DFT results

compound  symmetry  system  theory  remark  result  experiment
(100)-oriented orthorhombic Co₂Si₂TaTi surface  No. 31  5.5 Å film  DFT-PBEsol  -  ⟨d_NN⟩ 2.353 Å; slab thickness d between the centres of the outermost atoms 3.968 Å; minimum atomic pair distance r_min 2.255 Å  -
trigonal ordered K₅AuAs₀.₅P₁.₅  No. 156  -  PET-OMAD-S (machine-learned potential)  -  max. Γ phonon freq. (computed cell) 326.1 cm-1; energy relative to the composition-weighted average of K₅AuAs₂ and K₅AuP₂ in their P63/mmc forms 0.089 meV atom⁻¹  -
monoclinic Ag₃Cu₂Ni₃Sn₄  No. 10  -  BLYP  doubtful: it relaxed to a cell whose proportions differ from the given one's by over 8%  formation energy from the elements 0.2 eV/atom  -
wurtz-stannite CdGeLi₂S₄  -  -  DFT (r2SCAN)  doubtful: it includes the strain energy of another functional's geometry  formation energy from the elements -1.0 eV/atom  -
(100)-oriented orthorhombic Ge₂NiZr surface  No. 31  3.9 Å film  RPBE  -  specific surface energy 1.1 J/m^2  -
orthorhombic manganese arsenide  No. 62  -  PET-OMat-S (machine-learned potential)  -  formation energy from the elements -0.3 eV/atom  MnAs (hexagonal, P63/mmc): formation enthalpy = -57 kJ/mol, or -0.295 eV/atom (298 K)
MgCd2Te3  P3m1  (11-20) surface, 4.7 Å film  DFT-PBE  -  ionization potential 5.6 eV  -
(112̄0)-oriented rhombohedral BaCClHf surface  No. 160  5.4 Å film  DFT-PBE  -  work function Φ 2.0 eV  -
alpha-zirconium monosilicide  No. 62  niobium substitutional on zirconium (Nb_Zr), under -0.75% of biaxial strain in the (010) plane, 12.5% Nb  DFT-PBE  -  DOS within ~0.4 eV of E_F 0.348 states/eV per atom  -
1T-HfSe2  P-3m1  sheet, 4 layers  r2SCAN+rVV10  -  EA 5.1 eV  -
Nb3CN2  Immm  (001) surface, 9.5 Å film  DFT-PBEsol  -  work function Φ 3.5 eV  -
IrSbS  Pmn21  -  DFT (LDA)  -  reciprocal of the direction-averaged inverse hole effective mass 0.471 m_e; shear modulus (VRH average) 83.89 GPa; E_Hill 213.9 GPa; Poisson's ratio (Voigt–Reuss–Hill average) 0.275; longitudinal acoustic velocity (polycrystalline average) 5.149 km s⁻¹  -
Au  Fm-3m  -  revPBE+D3(BJ)  -  DOS within ~0.2 eV of E_F 0.281 states/eV per atom; ⟨v_F⟩ 13.46 10⁵ m/s  -
LaSi  Cmcm  (100) surface, 11.5 Å film  DFT (r2SCAN)  -  work function Φ 3.4 eV  -
hcp Ag  P63/mmc  -  r2SCAN+rVV10  doubtful: the k-mesh, or the interpolation on it, may be too coarse  DOS within ~0.4 eV of E_F 0.269 states/eV per atom  -
WMoN2  P-6m2  (11-20) surface, 4.3 Å film  DFT-PBEsol  -  ⟨d_NN⟩ 2.071 Å; slab thickness d between the centres of the outermost atoms 2.685 Å; minimum atomic pair distance r_min 2.038 Å  -
antiperovskite CInSc₃  -  -  DFT (r2SCAN)  -  compression modulus 104 GPa  -
rhombohedral BiH₆Na  No. 148  tin substitutional on bismuth (Sn_Bi), 1 in 4  r2SCAN+rVV10  doubtful: it includes the strain energy of another functional's geometry  ΔE_sub -0.7 eV  -
VTaSe4  P-6m2  neutral V-on-Ta antisite, under -0.8% of biaxial strain in the (0001) plane, 24-atom cell  PBE+D3(BJ)  -  average outward displacement of the defect's nearest neighbors -0.055 Å; largest host-atom relaxation distance 0.056 Å  -
ScSbSeTe2  -  neutral Te-on-Sb antisite in a sheet, 35-atom cell  DFT (r2SCAN)  doubtful  ionization potential 5.0 eV  -
PtPdTe2Se2  Pm  I substituting for Te (next to 2 Pd and 1 Pt), 1 in 8  DFT (r2SCAN)  -  ΔE_sub 0.4 eV  -
tetragonal Al₈Cu₂IrPt  No. 89  -  PET-MAD-S 1.6 (machine-learned potential)  -  shear modulus (VRH average) 29.55 GPa; E_Hill 82.14 GPa; max. Γ phonon freq. (computed cell) 342.1 cm-1; energy relative to the composition-weighted average of PtCuAl₄ and IrCuAl₄ in their I422 forms 0.244 meV atom⁻¹  -
(100)-oriented orthorhombic NiPdSi₂ surface  No. 31  6.8 Å film  DFT-PBE  -  work function Φ 4.6 eV  -
(110)-oriented cubic rhodium surface  No. 225  8.0 Å film  DFT-PBE  -  DOS within ~0.2 eV of E_F 1.606 states/eV per atom  -
MgO  Fm-3m  (001) surface, 8.5 Å film  DFT (r2SCAN)  -  ionization potential 5.5 eV  MgO (Fm-3m): ionisation energy = 6.7 eV (MIES)
monoclinic CdMg₂O₆Zn₃  No. 6  -  DFT-PBE  -  average volume per atom 11 Å³/atom  -
(110)-oriented cubic copper surface  No. 225  8.8 Å film  PBE+D3(BJ)  -  DOS within ~0.2 eV of E_F 0.290 states/eV per atom  -
tetragonal CuO₂Sn  No. 99  -  PBE+D3(BJ)  -  cell length a 3.831 Å; lattice parameter c 4.229 Å; crystallographic density D_x 5.732 g/cm3; ⟨d_NN⟩ 2.025 Å; mean interlayer spacing ⟨d⟩ 4.229 Å  -
(110)-oriented chalcopyrite copper gallium sulfide surface  No. 122  5.6 Å film  PET-OMat-S (machine-learned potential)  -  specific surface energy 0.4 J/m^2  -
trigonal silver subfluoride  No. 164  -  PBE+D4  -  average volume per atom 15 Å³/atom  volume = 14.56 Å³/atom (diffraction)
orthorhombic chromium(III) oxychloride  No. 59  -  DFT-PBE  -  reciprocal of the direction-averaged inverse hole effective mass 0.958 m_e; largest single-site spin moment (m_max) 3.057 μB  -
(100)-oriented orthorhombic hafnium oxide surface  No. 29  10.5 Å film  DFT (LDA)  -  EA 3.4 eV  HfO2 (phase not stated): electron affinity = 2.7 eV